Calculated properties

## intermetallic MnFe3PdNi3 (#99), uniaxial [110] strain of -0.5%
DFT (PBE) results
net magnetic moment μ: 1.8 μB/atom

## GeSe, sheet, +1.6% biaxial strain in its plane
HSE06@PBE results
calculated minimum vertical band gap: 1.416 eV

## ZnS (P6222)
PET-OMAD-S (machine-learned potential) results
lowest zone-centre optic mode frequency (negative when imaginary): 59.56 cm⁻¹

## silicon ditelluride (SiTe2), 2D sheet
DFT (r2SCAN) results
remark: doubtful
work function φ: 5.0 eV

## SiGe (#156), at 1 gigapascals
DFT (PBEsol) results
lattice parameter a: 3.907 Å
lattice parameter c: 12.81 Å
ρ: 3.951 g/cm3
avg. NN distance rNN: 2.376 Å
shortest Ge nearest-neighbour distance: 2.393 Å
longest center-to-vertex distance in the Ge coordination polyhedron: 2.458 Å

## CaCu5-type Ni5Y
DFT (PBEsol) results
net magnetic moment μ: 0.2 μB/atom

## intermetallic WMo5 (#12)
DFT (r2SCAN) results
shortest W nearest-neighbour distance: 2.733 Å
longest center-to-vertex distance in the W coordination polyhedron: 2.737 Å

## CaKBr2I (#51)
AM05 results
calculated minimum vertical band gap: 3.655 eV

## scandium manganese aluminum oxide (ScMn4AlO7) (#194)
PBE+U results
average volume per atom: 13 Å³/atom

## YRu2Si2 (I4/mmm), at 8 GPa
PET-OMat-S (machine-learned potential) results
remark: without LO-TO splitting
highest optical phonon frequency at Γ: 429 cm⁻¹

## intermetallic Ag2CuSn (#187), keeping the Pd2CuSn lattice
DFT (PBEsol) results
mean density of states in a window of roughly ±0.2 eV centred on EF: 0.405 states/eV per atom

## sodium tantalum oxide (NaTaO3) (#148)
DFT (PBE) results
calculated electronic band gap: 4.6 eV
measured: NaTaO3 (perovskite, Pnma): band gap 4.0 eV (powder, diffuse reflectance)

## InGaAsSb (#160), uniaxial [0001] strain of +1.5%
DFT (LDA) results
remark: without LO-TO splitting
highest optical phonon frequency at Γ: 240 cm⁻¹

## calcium manganese iron silicide (Ca2MnFeSi2) (#115)
DFT (PBE) results
mean density of states in a window of roughly ±0.2 eV centred on EF: 0.574 states/eV per atom
near-EF spin polarization: -16.02 %
highest spin moment of any atom: 2.054 μ_B

## ZrTaWC3 (P-3m1), -1.6% uniaxial strain along [1-100]
DFT (PBEsol) results
mean density of states in a window of roughly ±0.4 eV centred on EF: 0.323 states/eV per atom
elastic strain energy: 4.226 meV per atom
uniaxial tensile stress (negative in compression): -7.400 GPa

## Si2CGe (#160)
DFT (PBE) results
average volume per atom: 15 Å³/atom

## Mo2Ti2CN (#119), at 3 gigapascals
DFT (PBE) results
mean density of states in a window of roughly ±0.2 eV centred on EF: 0.834 states/eV per atom

## intermetallic Li2RhAl (#216)
DFT (r2SCAN) results
remark: without LO-TO splitting
highest optical phonon frequency at Γ: 449 cm⁻¹

## intermetallic NbW3 (#225)
DFT (PBE) results
elastic constant C44: 102.7 GPa
Poisson's ratio (Hill): 0.311
aggregate compressional wave velocity VP: 5.151 km/s
transverse wave speed cT in a polycrystalline solid: 2.699 km/s
Debye characteristic temperature from elastic data: 352.5 K

## Co3Fe (Pm-3m)
DFT (PBE) results
net magnetic moment μ: 1.8 μB/atom

## CsAsBr4 (#65)
DFT (LDA) results
remark: doubtful
me*: 0.59 m_0

## tungsten molybdenum sulfide (WMoS4) (#187)
r2SCAN+rVV10 results
heat of formation: -1.0 eV/atom

## cadmium zinc oxide (CdZnO2) (#26)
DFT (PBE) results
heat of formation: -1.2 eV/atom

## lanthanum scandate (LaScO3) (#156), at 4 gigapascals
DFT (r2SCAN) results
calculated electronic band gap: 4.0 eV
measured: LaScO3 (Pnma) at ambient pressure: band gap 6.0 eV (onset of optical conductivity)